Simulation summary

Task: estimate the DFT-HSE06 result for ordered Sn₀.₂₅Ge₀.₅Si₀.₂₅Se₂ [P4̄].
Answer: onset of strong absorption (10 per μm) 2.875 eV, reflectance at 589 nm 25.63 %, refractive index at 589 nm 3.050, extinction coefficient at 589 nm 0.000, refractive index at 193 nm 1.952 and extinction coefficient at 193 nm 2.119

Task: estimate the revPBE0 result for NiN4H6O4 [C2/m] (at 2 GPa).
Answer: onset of strong absorption (10 per μm) 5.041 eV, reflectance at 589 nm 8.460 %, refractive index at 589 nm 1.820, extinction coefficient at 589 nm 0.000, refractive index at 193 nm 1.971 and extinction coefficient at 193 nm 1.044

Task: estimate the DFT-PBEsol result for potassium cyanide [Cc].
Answer: onset of strong absorption (10 per μm) 6.020 eV, reflectance at 589 nm 5.067 %, refractive index at 589 nm 1.581, extinction coefficient at 589 nm 0.000, refractive index at 193 nm 1.997 and extinction coefficient at 193 nm 0.312
Measurements on KCN (Fm-3m) find a refractive index of 1.41 (single crystal, at 589 nm, 298 K).

Task: estimate the mBJ result for YScIn₂N₄ [I4̄m2].
Answer: onset of strong absorption (10 per μm) 3.350 eV, reflectance at 589 nm 23.51 %, refractive index at 589 nm 2.883, extinction coefficient at 589 nm 0.000, refractive index at 193 nm 2.124 and extinction coefficient at 193 nm 1.878

Task: estimate the r²SCANh result for hafnium germanate [Cmmm] ((100) plane strained biaxially by -2.4%).
Answer: onset of strong absorption (10 per μm) 6.404 eV, reflectance at 589 nm 11.12 %, refractive index at 589 nm 2.001, extinction coefficient at 589 nm 0.000, refractive index at 193 nm 2.419 and extinction coefficient at 193 nm 0.154

Task: estimate the TASK result for BaLi4Sb2 [R-3m] (+6.75% shear strain between [0001] and [11-20]).
Answer: onset of strong absorption (10 per μm) 2.620 eV, reflectance at 589 nm 23.61 %, refractive index at 589 nm 2.890, extinction coefficient at 589 nm 0.000, refractive index at 193 nm 1.518 and extinction coefficient at 193 nm 2.171

Task: estimate the DFT-HSE06 result for ordered Mg₀.₂₅Cd₀.₇₅Se₀.₂₅Te₀.₇₅ [P3m1] ((0001) plane strained biaxially by -3.6%).
Answer: onset of strong absorption (10 per μm) 3.302 eV, reflectance at 589 nm 20.02 %, refractive index at 589 nm 2.616, extinction coefficient at 589 nm 0.084, refractive index at 193 nm 2.077 and extinction coefficient at 193 nm 2.194

Q: What does DFT-PBEsol give for rhombohedral lanthanum aluminum oxide [R3̄c] (+1.5% [0001]/[112̄0] shear strain)?
A: The onset of strong absorption (10 per μm) is 4.874 eV, the reflectance at 589 nm is 14.88 %, the refractive index at 589 nm is 2.256, the extinction coefficient at 589 nm is 0.000, the refractive index at 193 nm is 2.432 and the extinction coefficient at 193 nm is 0.668.
Experimentally, unstrained LaAlO3 (R-3c) has a refractive index of 2 (at 1240 nm, spectroscopic ellipsometry).